Simulation summary

Bi2CaMg2 (space group P-3m1), at a pressure of 0.5 GPa / DFT (PBEsol) / volume 29.1 Å³/atom; vs lab value: Bi2CaMg2 (P-3m1) at ambient pressure: volume = 29.57 Å³/atom (173 K, diffraction)
beta-BeO, ε_biax = +1.2% in the (001) plane / DD-PBE0 / calculated smallest direct gap 10.51 eV; vs lab value: unstrained BeO (P63mc): band gap = 10.6 eV
AuCrZr2 (space group Fm-3m), constrained to the Zr2MoAu lattice / HSE12s (remark: doubtful; without LO-TO splitting) / highest zone-center phonon frequency 170 cm-1
AlGaSe3 (space group Cc) / r2SCAN meta-GGA / hole mass (harmonic mean over directions) 0.551 m_e / highest zone-centre vibration of the computed cell 424.7 cm⁻¹ / energy of mixing from Ga2Se3 and Al2Se3 in the I41md structure 2.475 meV/atom
stannite Cu2Se4SnZn, -2.4% [110] uniaxial strain / vdW-DF-C09 / energy relative to the unstrained cell 2.508 meV/atom / uniaxial stress, positive in tension -1.433 GPa
Ni4N (space group Pm-3m) / HSE06 hybrid DFT (remark: doubtful: the cells may be in different spin or electronic states, so their differences needn't come from the stated change) / density of states within about 0.2 eV of the Fermi level 0.456 states/eV per atom / spin polarisation near the Fermi level -64.13 %
SnZr2 (space group I4/mcm) / HISS / calculated band gap 0.00 eV
Te4TiZr (space group P2/m), ε_biax = -1.2% in the (100) plane / DFT-LDA / energy relative to the unstrained cell 2.638 meV/atom / mean in-plane stress, positive in tension -1.254 GPa
BaGa3Rh (space group I4mm) / MACE-MPA-0 (machine-learned potential) / lowest optical phonon at the zone centre (negative if imaginary) 75.36 cm⁻¹
InAl4BP6 (space group P3m1) / GFN1-xTB (tight binding) / lowest optical phonon at the zone centre (negative if imaginary) 35.03 cm⁻¹
H4TeY2 (space group R-3m) / r2SCAN meta-GGA / calculated band gap 1.48 eV
Zn2GeO4 (space group Imma) / PET-OMAD-S (machine-learned potential) / volume 10.5 Å³/atom; vs lab value: Zn2GeO4 (R-3): volume = 13.41 Å³/atom (diffraction)